According to r²SCAN+rVV10, an isolated sheet of BiSbSTe2 (bilayer, parallel stacking, Te over S) (remark: doubtful) has a CBM depth below vacuum of 5.7 eV.

At the PET-OMat-S (machine-learned potential) level, monoclinic ScTlSeS (space group P2/m) (1/1 SL) shows a formation enthalpy of -1.3 eV atom⁻¹.

At the PBE+D3 level, an isolated sheet of Zn2PI (180°-twisted bilayer, I-on-I stacking) (remark: doubtful) shows an ionisation energy of 4.4 eV.

At the DFT (LDA) level, an isolated sheet of GeSb2S4 (bilayer, parallel stacking, S over Sb) shows a density of electronic states g(E) within roughly 0.2 eV on either side of the Fermi level of 0.087 states/eV per atom and a binding energy per unit area between the two layers of 0.238 J/m^2.

According to DFT (LDA), trigonal WMoS2Se2 (space group P3m1) has a harmonic mean of the directional hole effective masses of 0.759 m₀.

At the DFT-PBE level, orthorhombic ordered Si0.5Ge0.5 (space group Pmma) (4/4 SL) shows a calculated density of 3.783 g cm⁻³, a mean nearest-neighbour distance of 2.420 Å, a lattice parameter a of 3.972 Å, a lattice parameter b of 3.967 Å, a cell parameter along the c axis of 11.22 Å and an average distance between Si and its 4 nearest neighbours of 2.403 Å.

At the DFT-PBEsol level, trigonal FeCo2Ni (space group P3m1) shows a lattice parameter a of 2.458 Å, a cell parameter along the c axis of 8.067 Å, a calculated density of 9.143 g cm⁻³, a mean nearest-neighbour distance of 2.437 Å and an average distance between Fe and its 12 nearest neighbours of 2.476 Å.

At the DFT-PBE level, monoclinic MnFeCoNi2 (space group Pm) (1/1 SL) shows a formation enthalpy of 0.0 eV atom⁻¹.

At the DFT-PBEsol level, LiNbNCl (space group P-6m2) (remark: doubtful) shows a density of electronic states g(E) within roughly 0.4 eV on either side of the Fermi level of 0.430 states/eV per atom.

At the PW91 level, tetragonal Cu2ZnSnSe2S2 (space group P-4) (2/2 SL) shows a cell volume per atom of 22 Å3/atom.

According to DFT-PBE, tetragonal TiSnSe4 (space group I-4) (1/1 SL) has a harmonic mean of the directional hole effective masses of 0.547 m₀.

According to PET-MAD-S 1.6 (machine-learned potential), Al2SbAs (space group P-4m2) (1 + 1 superlattice) has a bulk modulus of 58 GPa.

According to DFT-r2SCAN, In2GaAs3 (space group I-4m2) has a cell volume per atom of 27 Å3/atom.

At the DFT-PBEsol level, tetragonal TiSe2 (space group I-42d) shows a formation enthalpy of -0.8 eV atom⁻¹.

According to DFT-PBE, trigonal TaVCN (space group P3m1) has a calculated band-gap energy of 0.0 eV.

At the PBE+D3(BJ) level, an isolated sheet of WSeTe (bilayer, 180° twist, Se above a hollow site) (remark: doubtful) shows a CBM depth below vacuum of 3.2 eV.

When AlSb (F-43m) is measured, the shear modulus is 32.5 GPa (isotropic average), the Young's modulus is 79.4 GPa (zincblende, isotropic polycrystal average), the C11 is 87.7 GPa (single crystal, 300 K), the C12 is 43.41 GPa (zinc blende, 300 K), the C44 is 40.76 GPa (zinc blende, 300 K) and the Poisson's ratio is 0.33 (zincblende). At the PBE+D3(BJ) level, zinc-blende AlSb shows a Voigt–Reuss–Hill shear modulus of 29.49 GPa, an aggregate Young's modulus Y (VRH) of 74.97 GPa, a single-crystal elastic constant C11 of 81.49 GPa, a single-crystal elastic constant C12 of 41.13 GPa, a single-crystal elastic constant C44 of 38.02 GPa and a polycrystalline Poisson's ratio ν (Hill average) of 0.271.

At the DFT (LDA) level, orthorhombic FePtNi2 (space group Pmm2) shows a density of electronic states g(E) within roughly 0.4 eV on either side of the Fermi level of 0.992 states/eV per atom, a spin polarization P close to the Fermi level of -51.87 % and a largest on-site spin moment of 2.927 Bohr magnetons.

At the DFT-r2SCAN level, tetragonal TiGaAl2Sb2As2 (space group P-4m2) (2/2 SL) shows a largest on-site spin moment of 0.810 Bohr magnetons.

At the PET-OMAD-S (machine-learned potential) level, monoclinic NaLiAs2Se4 (space group Cm) (2/2 SL) shows a formation enthalpy of -0.5 eV atom⁻¹.

Experimentally, GaAs (F-43m) has a shear modulus of 46.6 GPa, a Young's modulus of 123 GPa, a C11 of 119 GPa (cubic, 298 K), a C12 of 53.72 GPa (single crystal, 300 K), a C44 of 59.4 GPa (zincblende, single crystal, pure) and a Poisson's ratio of 0.29 (sphalerite). According to DFT-r2SCAN, ZB GaAs has a Voigt–Reuss–Hill shear modulus of 47.70 GPa, an aggregate Young's modulus Y (VRH) of 117.3 GPa, a single-crystal elastic constant C11 of 117.1 GPa, a single-crystal elastic constant C12 of 49.96 GPa, a single-crystal elastic constant C44 of 60.35 GPa and a polycrystalline Poisson's ratio ν (Hill average) of 0.230.

At the DFT-PBE level, AlGaN2 (space group Pmm2) (3 + 3 superlattice) shows an electron band mass of 0.23 m₀.

At the WC level, AgIn (space group C2/m) shows a calculated band-gap energy of 0.0 eV.

According to PBE0@PBE, an isolated sheet of SnSSe (bilayer, parallel stacking, Se over Sn) has a calculated band-gap energy of 2.0 eV.

According to DFT-PBE, monoclinic CoNiGeSi (space group Pm) (1/1 SL) has a calculated density of 7.126 g cm⁻³, a mean nearest-neighbour distance of 2.312 Å, a lattice parameter a of 5.342 Å, a lattice parameter b of 3.222 Å, a cell parameter along the c axis of 5.912 Å and a conventional-cell β of 90.28 °.

At the DFT-r2SCAN level, Hf2TiCrN4 (space group P-3m1) (1 + 1 superlattice) (remark: doubtful: it includes the strain energy of another functional's geometry) shows a formation enthalpy of -1.4 eV atom⁻¹.

At the DFT (LDA) level, an isolated sheet of ZnIn2S4 (two monolayers stacked with a 180° twist, sulfur above zinc) (remark: doubtful) shows a density of electronic states g(E) within roughly 0.2 eV on either side of the Fermi level of 0.119 states/eV per atom.

According to DFT-PBEsol, trigonal AlGaPAs (space group P3m1) (3/3 SL) has a calculated band-gap energy of 1.2 eV.

In experiments on YOCl (P4/nmm), the volume is 16.75 Å³/atom (diffraction). At the DFT (LDA) level, tetragonal YOCl (space group P4/nmm) shows a cell volume per atom of 16 Å3/atom.

At the DFT (LDA) level, an isolated sheet of InTe shows a formation enthalpy of -0.2 eV atom⁻¹.

According to DFT (LDA), monoclinic PdBrCl (space group Cc) (1/1 SL) has a harmonic mean of the directional hole effective masses of 1.362 m₀ and a maximum zone-centre phonon frequency ω_max of the modelled cell of 320.4 cm-1.

According to rev-vdW-DF2, an isolated sheet of Bi2Te3 (bilayer, parallel stacking, Te over Bi) has a CBM depth below vacuum of 4.5 eV.